Calculated properties

wurtzite zinc(II) oxide in P63mc by HSE06@PBE → computed E_g^dir 2.578 eV [observed: band gap 3.37 eV (wurtzite)]
CaCd2As2 in P-3m1 by PBEsol → incompressibility 56 GPa
wurtzite magnesia by PBEsol → incompressibility 114 GPa [observed: MgO (phase not stated): bulk modulus 163.9 GPa (single crystal, 173 K, from single-crystal elastic constants)]
MgZn2Se3 in I-4m2 by WC → E_f -0.8 eV atom⁻¹
TaNbSi2 in P-6m2 by PBE (remark: doubtful: it includes the strain energy of another functional's geometry) → E_f 0.2 eV atom⁻¹
ruthenium aluminide in P4/mmm, in the unit cell of RuIr by PBE (remark: doubtful) → average electron speed at the Fermi level 4.375 10⁵ m/s
potassium tantalum oxide in Pm-3m, +2% equibiaxial strain in (001), other strain components zero by HSE06@PBE → computed E_g^dir 4.441 eV [observed: unstrained KTaO3 (Pm-3m): smallest direct gap 4.35 eV (single crystal, spectroscopic ellipsometry)]
HfNb2CN2 in P-3m1 by r2SCAN → basal-plane ρλ 7.493 10⁻¹⁶ Ω m², ρ × λ parallel to the c axis 10.02 10⁻¹⁶ Ω m², ν_VRH 0.249, polycrystalline longitudinal sound velocity 7.111 km/s, polycrystalline transverse sound velocity 4.114 km/s, θ_D from elastic constants 606.2 K
Ti2ZrC3 in I4/mmm, in the unit cell of Ti2VC3 by r2SCAN → DOS near E_F (about ±0.2 eV) 0.111 states/eV per atom, free-carrier plasma energy averaged over all directions 3.142 eV, ħω_p,c 3.256 eV, direction-averaged ρλ 30.64 10⁻¹⁶ Ω m², basal-plane ρλ 31.66 10⁻¹⁶ Ω m², ρ × λ parallel to the c axis 28.77 10⁻¹⁶ Ω m²
zinc blende magnesium telluride by PBEsol → computed band gap 2.4 eV [observed: band gap 3.67 eV (2 K)]
CsS2 in I4/mmm by r2SCAN → DOS near E_F (about ±0.2 eV) 1.463 states/eV per atom, average electron speed at the Fermi level 1.926 10⁵ m/s, free-carrier plasma energy averaged over all directions 2.316 eV, ab-plane unscreened plasma frequency 1.619 eV, ħω_p,c 3.294 eV, direction-averaged ρλ 20.58 10⁻¹⁶ Ω m²
NbAl2Ir in P4/mmm by PET-MAD-S 1.6 (machine-learned potential) (remark: without LO-TO splitting) → ω_max(Γ) 387 cm-1